Calculated properties

- N2 Sc1 Ti1 (space group R3̄m): r²SCAN (remark: without LO-TO splitting) maximum zone-center phonon frequency (no LO-TO splitting) 638 cm⁻¹
- Ca2 O4 Sr1 Zn1 (space group Cmcm): r²SCAN (remark: has imaginary modes; without LO-TO splitting) maximum zone-center phonon frequency (no LO-TO splitting) 634 cm⁻¹
- Ag1 Cd1 In1 Se3 (space group Cm): r²SCAN+rVV10 (remark: without LO-TO splitting) maximum zone-center phonon frequency (no LO-TO splitting) 225 cm⁻¹
- Cu1 S2 Tb1 (space group P2₁/c): r²SCAN (remark: without LO-TO splitting) maximum zone-center phonon frequency (no LO-TO splitting) 322 cm⁻¹
- Ba₂FeNbO₆ (BFN) (space group P6₃/mmc): r²SCAN+U (remark: without LO-TO splitting) maximum zone-center phonon frequency (no LO-TO splitting) 808 cm⁻¹
- Gd1 I1 S1 (space group Pmmn): r²SCAN+rVV10 (remark: without LO-TO splitting) maximum zone-center phonon frequency (no LO-TO splitting) 299 cm⁻¹
- CsAuC2 (space group P4/mmm): r²SCAN (remark: without LO-TO splitting) maximum zone-center phonon frequency (no LO-TO splitting) 2021 cm⁻¹; vs measured: highest zone-centre phonon = 1993 cm⁻¹ (powder, Raman)
- Sr2SnO(PO4)2 (space group C2/c): r²SCAN (remark: without LO-TO splitting) maximum zone-center phonon frequency (no LO-TO splitting) 1136 cm⁻¹
- As2 Mg2 Sr1 (space group P3̄m1): r²SCAN+rVV10 (remark: without LO-TO splitting) maximum zone-center phonon frequency (no LO-TO splitting) 276 cm⁻¹
- YAlO₃ (yttrium monoaluminate) (space group Pmc2₁): r²SCAN (remark: without LO-TO splitting) maximum zone-center phonon frequency (no LO-TO splitting) 804 cm⁻¹
- double perovskite barium manganese tungstate: PBEsol+U (remark: without LO-TO splitting) maximum zone-center phonon frequency (no LO-TO splitting) 814 cm⁻¹; vs measured: highest zone-centre phonon = 810 cm⁻¹ (powder, Raman)
- perovskite CsCaH3 (space group Pm-3m): r²SCAN (remark: without LO-TO splitting) maximum zone-center phonon frequency (no LO-TO splitting) 1012 cm⁻¹
- O12 Rh2 Se4 Sr1 (space group P2/m): r²SCAN (remark: without LO-TO splitting) maximum zone-center phonon frequency (no LO-TO splitting) 841 cm⁻¹
- half-Heusler ScPdSb: r²SCAN (remark: without LO-TO splitting) maximum zone-center phonon frequency (no LO-TO splitting) 213 cm⁻¹
- Ba1 F10 Ti2 (space group C2/c): r²SCAN (remark: without LO-TO splitting) maximum zone-center phonon frequency (no LO-TO splitting) 683 cm⁻¹
- RbCdAuS2 (space group Pcca): r²SCAN+rVV10 (remark: without LO-TO splitting) maximum zone-center phonon frequency (no LO-TO splitting) 350 cm⁻¹
- Cs₃NpO₄(OH)₂·3H₂O (space group C2/c): r²SCAN (remark: without LO-TO splitting) maximum zone-center phonon frequency (no LO-TO splitting) 3714 cm⁻¹
- Mo1 O6 Ta1 Ti1 (space group P3̄1c): r²SCAN+U (remark: has imaginary modes; without LO-TO splitting) maximum zone-center phonon frequency (no LO-TO splitting) 755 cm⁻¹
- Ba2GaMoO6 (space group I4/mmm): r²SCAN+U (remark: without LO-TO splitting) maximum zone-center phonon frequency (no LO-TO splitting) 770 cm⁻¹
- ordered Ba₀.₅Sr₀.₅As₂ (space group Pm): r²SCAN+rVV10 (remark: without LO-TO splitting) maximum zone-center phonon frequency (no LO-TO splitting) 247 cm⁻¹
- ordered BaAgSb₀.₅P₀.₅ (space group P6̄m2): r²SCAN+rVV10 (remark: without LO-TO splitting) maximum zone-center phonon frequency (no LO-TO splitting) 178 cm⁻¹
- olivine-type CaCoGeO₄: r²SCAN+U (remark: without LO-TO splitting) maximum zone-center phonon frequency (no LO-TO splitting) 769 cm⁻¹
- Bi1 Ni1 O6 Ta1 (space group P4₂nm): r²SCAN+U (remark: without LO-TO splitting) maximum zone-center phonon frequency (no LO-TO splitting) 795 cm⁻¹
- AlPoBr (space group P21/c): r²SCAN+rVV10 (remark: without LO-TO splitting) maximum zone-center phonon frequency (no LO-TO splitting) 395 cm⁻¹
- Ag2GaBS4 (space group I-4): r²SCAN (remark: without LO-TO splitting) maximum zone-center phonon frequency (no LO-TO splitting) 603 cm⁻¹
- VSbO₄ (vanadium antimonate) (space group I4₁md): r²SCAN+U (remark: without LO-TO splitting) maximum zone-center phonon frequency (no LO-TO splitting) 770 cm⁻¹
- Mg(BF₄)₂ (magnesium fluoroborate) (space group C2/m): r²SCAN+rVV10 (remark: without LO-TO splitting) maximum zone-center phonon frequency (no LO-TO splitting) 1230 cm⁻¹
- LaAgGeTe3 (space group P21/m): r²SCAN+rVV10 (remark: without LO-TO splitting) maximum zone-center phonon frequency (no LO-TO splitting) 153 cm⁻¹
- O6 Pb2 Sb1 Tm1 (space group R3̄): r²SCAN (remark: without LO-TO splitting) maximum zone-center phonon frequency (no LO-TO splitting) 751 cm⁻¹
- Mg2 O1 S1 (space group Pmmn): r²SCAN (remark: without LO-TO splitting) maximum zone-center phonon frequency (no LO-TO splitting) 610 cm⁻¹
- ilmenite CoMnO₃: PBEsol+U (remark: without LO-TO splitting) maximum zone-center phonon frequency (no LO-TO splitting) 630 cm⁻¹
- hcp Ni (space group P63/mmc): r²SCAN (remark: without LO-TO splitting) maximum zone-center phonon frequency (no LO-TO splitting) 287 cm⁻¹